Calculated properties

formula  space group  case  functional  remark  result  observed
AsGa2N3  Imm2, orthorhombic  -  DFT (PBEsol)  -  ρ_calc 5.635 g/cm3; ⟨d_NN⟩ 1.966 Å; lattice parameter a 3.172 Å; unit-cell parameter b 10.56 Å; unit-cell parameter c 4.510 Å; average distance from the As site to its 4 nearest neighbors 2.167 Å  -
cubic BaTiO3  Pm-3m, cubic  -  DFT (r2SCAN)  -  volume 12.9 Å3/atom  volume = 12.87 Å³/atom (diffraction)
ordered Sn0.3125Ge0.6875  Pmm2, orthorhombic  +0.75% equibiaxial strain in (010)  DFT (r2SCAN)  -  average DOS within approximately ±0.4 eV of the Fermi level 0.045 states/eV per atom  -
InTe  P63/mmc, hexagonal  -3.6% equibiaxial strain in (0001), other strain components zero  PBE+D3(BJ)  -  ⟨d_NN⟩ 2.789 Å; smallest first-neighbour distance of indium 2.758 Å; maximum distance from In to its first-shell neighbors 2.820 Å  -
MgAg2SiS4  I-4, tetragonal  +4.5% equibiaxial strain in (001)  HSE06@PBE  -  calculated min. direct gap 2.988 eV  -
V2Sn2S7Se  P3m1, trigonal  -2% [11-20] uniaxial strain  PBE+D3(BJ)  -  lattice parameter a 3.488 Å; unit-cell parameter c 22.85 Å; ρ_calc 4.487 g/cm3; ⟨d_NN⟩ 2.457 Å; smallest first-neighbour distance of tin 2.526 Å; maximum distance from Sn to its first-shell neighbors 2.542 Å  -
TiAs  Fm-3m, cubic  -  PET-OMat-S (machine-learned potential)  without LO-TO splitting  highest-frequency Γ mode without LO–TO splitting 258 cm-1  -
ordered CdS0.2Se0.8  R3m, rhombohedral  -  DFT (PBE)  -  calculated min. direct gap 0.624 eV  -
WSSe  -  freestanding sheet  hybrid DFT (HSE06)  -  calculated band gap E_g 2.39 eV  -
MgCuPCl  Pmm2, orthorhombic  at 1.5 GPa  DFT (PBE)  -  volume 21.8 Å3/atom  -
PtNi3GeSi3  Pm, monoclinic  -1% equibiaxial strain in (001)  MACE-MPA-0 (machine-learned potential)  -  elastic strain energy 1.893 meV per atom; mean in-plane stress σ_∥ (positive = tensile) -2.305 GPa  -
Ba2TiVS6  P-3m1, trigonal  -  DFT (LDA)  -  volume 20.8 Å3/atom  -
ordered Sn0.25Si0.25Ge0.5  P3m1, trigonal  +1.5% [1-100] uniaxial strain  DFT (PBE)  -  elastic strain energy 1.688 meV per atom; uniaxial stress (tension positive) 1.387 GPa  -
HfTi3NbN5  I4mm  -  PET-OMat-S (machine-learned potential)  -  ΔH_f -1.61 eV per atom  -
Al4B3P7  Cm, monoclinic  +1% equibiaxial strain in (001)  PBE+D3  doubtful  directionally averaged hole effective mass (harmonic mean) 0.343 m0  -
SiC  P3m1, trigonal  +1.12% [0001]/[1-100] shear strain  Vashishta (force field)  -  elastic strain energy 0.506 meV per atom; σ_shear 1.412 GPa  -
VSnS3Se  P3m1, trigonal  -  DFT (r2SCAN)  -  near-E_F spin polarization 87.28 %; max. atomic spin moment m_s 1.338 Bohr magnetons  -
PHF2  P212121, orthorhombic  -2% equibiaxial strain in (001)  rev-vdW-DF2  -  elastic strain energy 0.914 meV per atom; mean in-plane stress σ_∥ (positive = tensile) -0.534 GPa  -
wurtzite ZnS  P63mc  +0.75% uniaxial strain along [0001]  HSE06@PBE  -  calculated min. direct gap 3.413 eV  unstrained ZnS (2H, P63mc): band gap = 3.91 eV (2 K, gap at Gamma)
CaZrC4  P-1, triclinic  P-1 ordered phase, 50% dissimilar pairs  DFT (PBEsol)  -  average DOS within approximately ±0.4 eV of the Fermi level 0.229 states/eV per atom; total-energy difference E − E(ordered C2/m) 0.005 meV per atom  -
CdHgZn2S4  P3m1, trigonal  +3% equibiaxial strain in (0001)  HSE06@PBE  -  calculated band gap E_g 1.66 eV  -
CsCl-type RbCl  -  +0.5% equibiaxial strain in (110)  DFT (PBE)  -  volume 32.4 Å3/atom  unstrained RbCl (Fm-3m): volume = 35.60 Å³/atom (diffraction)
AuAgSn2  P3m1, trigonal  at the lattice parameters of AuCuSn2  DFT (r2SCAN)  -  average DOS within approximately ±0.4 eV of the Fermi level 0.296 states/eV per atom  -
NbTi3O8  P2/m, monoclinic  -1% equibiaxial strain in (010)  SevenNet-l3i5 (machine-learned potential)  -  volume 11.0 Å3/atom  -
LiPdGa2  Fm-3m, cubic  +2.4% equibiaxial strain in (001)  DFT (PBE)  -  volume 15.0 Å3/atom  unstrained LiPdGa2 (Fm-3m): volume = 13.87 Å³/atom (diffraction)
alpha-Ta  -  -  LAK  -  volume 19.0 Å3/atom  volume = 18.01 Å³/atom (diffraction)
Zr2NbC3  Immm  -  DFT (PBE)  -  ρ_calc 6.954 g/cm3; ⟨d_NN⟩ 2.295 Å; lattice parameter a 3.271 Å; unit-cell parameter b 4.627 Å; unit-cell parameter c 9.825 Å; average distance from the Zr site to its 6 nearest neighbors 2.328 Å  -
ZrPtS4  P2/m, monoclinic  -  r2SCAN+SOC  -  calculated band gap E_g 0.80 eV  -
Bi3SbTe6  R3m, rhombohedral  -1% equibiaxial strain in (001)  PBE+D3(BJ)  doubtful: the gap is so narrow that the bands may be inverted  directionally averaged hole effective mass (harmonic mean) 0.054 m0  -
rutile (TiO2)  -  +2.25% [100]/[001] shear strain  DFT (PBEsol)  -  calculated min. direct gap 1.857 eV  unstrained TiO2 (rutile, P42/mnm): smallest direct gap = 3.2 eV
SrAl2ZrO6  R32, rhombohedral  -  HSE06@PBE  -  calculated min. direct gap 5.500 eV  -
ordered Ta0.875Nb0.125C  C2/m, monoclinic  +2% equibiaxial strain in (001)  r2SCAN+D3(BJ)  -  average DOS within approximately ±0.4 eV of the Fermi level 0.321 states/eV per atom  -